DFT results

InGaS$_{2}$ [P4/mmm] was studied in DFT (r2SCAN), where its atomic volume equals 20.3 Å3/atom. Within TPSS, MoH [P42/mmc] is found to have an atomic volume of 9.5 Å3/atom. Within PET-OMat-S (machine-learned potential), WO3 [Pm-3m] (+0.75% biaxial strain in the (001) plane) is found to have an atomic volume of 14.6 Å3/atom. When unstrained WO3 (P21/c) is measured, the volume is 13.24 Å³/atom (diffraction). Within DFT-PBE, NaPt$_{4}$Sb$_{2}$ [R$\bar{3}$m] is found to have an atomic volume of 20.4 Å3/atom. L10 FePt [P4/mmm] was studied in DFT-PBE, where its atomic volume equals 14.0 Å3/atom. When it is measured, the volume is 13.80 Å³/atom (diffraction). Ca2 Cl3 P1 Sn1 [P4/mmm] was studied in DFT-PBE, where its atomic volume equals 27.4 Å3/atom. WReSe$_{2}$Te$_{2}$ [P3m1] was studied in rev-vdW-DF2, where its atomic volume equals 23.1 Å3/atom. Within PBEsol+D3(BJ)+U, ZnCdTe2 [P-4m2] (+2.4% biaxial strain in the (001) plane) is found to have an atomic volume of 30.1 Å3/atom. Ga$_{2}$PAs [Cm] (+1.5% strain applied along the [100] axis) was studied in CHGNet 0.3.0+D3(BJ) (machine-learned potential), where its atomic volume equals 21.3 Å3/atom. Within DFT-PBEsol, wurtzite BeTe is found to have an atomic volume of 22.0 Å3/atom. CdSn$_{2}$CuO$_{4}$ [P4mm] was studied in rev-vdW-DF2, where its atomic volume equals 16.3 Å3/atom. Within SevenNet-l3i5+D3(BJ) (machine-learned potential), Zn$_{2}$SnGeO$_{6}$ [R3] is found to have an atomic volume of 10.6 Å3/atom. Within PET-MAD-S 1.6 (machine-learned potential), HfSi4CGe4 [R3m] is found to have an atomic volume of 19.8 Å3/atom. Li$_{4}$In$_{3}$CoO$_{8}$ [C2/m] was studied in PBE+U, where its atomic volume equals 10.8 Å3/atom. MoW$_{2}$S$_{9}$ [Cmmm] was studied in PET-OMAD-S (machine-learned potential), where its atomic volume equals 27.0 Å3/atom. Within DFT (LDA), orthorhombic PtSi [Pnma] is found to have an atomic volume of 14.7 Å3/atom. Experiment gives PtSi (Pnma) a volume of 14.95 Å³/atom (diffraction). Within DFT (LDA), In$_{4}$GaBAs$_{6}$ [Cm] is found to have an atomic volume of 24.0 Å3/atom. Within DFT-PBEsol, Ti2Ta2Ru5Al [Amm2] (-2% uniaxial strain along [001]) is found to have an atomic volume of 14.4 Å3/atom. GeSiO$_{4}$ [C2] (-2% biaxial strain parallel to (001)) was studied in rigid-ion Morse (force field), where its atomic volume equals 16.7 Å3/atom. WMoN$_{2}$ [Pnnm] (-0.8% biaxial strain parallel to (001)) was studied in DFT-PBE, where its atomic volume equals 10.1 Å3/atom. Within DFT-PBE, InGaAl2P4 [R3m] is found to have an atomic volume of 22.2 Å3/atom. hexagonal Co$_{2}$Ge [P6$_{3}$/mmc] was studied in DFT-PBE, where its atomic volume equals 11.6 Å3/atom. Within DFT-PBE, Ta$_{3}$SiGe$_{4}$ [P$\bar{4}$3m] is found to have an atomic volume of 24.6 Å3/atom. Within DFT (r2SCAN), luzonite AlGa3As4 [P-43m] is found to have an atomic volume of 22.8 Å3/atom.